DFT results

Crystal, Space group, System, experiment, Method, Remark, Result
Cs2Se4TlV, I-42m, -, -, DFT-HSE06, -, calculated VBM–CBM gap 2.50 eV
KNbO3, P4mm, +1% uniaxial strain along [001], -, DD-r²SCANH, -, calculated minimum vertical band gap 4.522 eV
C2N2Se2Sn, P-1, fixed SnC2N2S2 cell, -, HISS, -, calculated minimum vertical band gap 3.103 eV
As4Ga3In2P, Cm, -, -, DFT-HSE06, -, electron band mass 0.06 mₑ
Al4Cl4S3Se, P1, -, -, revTPSS, doubtful, electron band mass 0.51 mₑ
Bi3Mg4Rb, P4/mmm, -, -, HSE03, -, calculated minimum vertical band gap 0.954 eV
Ca3AlO, Pm-3m, -, -, DFT (LDA), -, density of states within about 0.2 eV of the Fermi energy 0.775 states/eV per atom
CsH2I, Pmmn, -, -, DFT-PBEsol, -, calculated VBM–CBM gap 4.27 eV
AuIn3As2Te2, P-4m2, at 4 GPa, -, HISS, -, calculated VBM–CBM gap 0.49 eV
ordered PbSe0.5Te0.5, R-3m, under biaxial strain of -1.5% in the (0001) plane, -, GFN1-xTB (tight binding), -, atomic volume 27.7 Å^3/atom
geikielite (MgO3Ti), -, -, volume = 10.26 Å³/atom (diffraction), PET-OMat-S (machine-learned potential), -, atomic volume 10.5 Å^3/atom
Pt3V5, P-4m2, -, -, PET-MAD-S 1.6 (machine-learned potential), -, atomic volume 14.0 Å^3/atom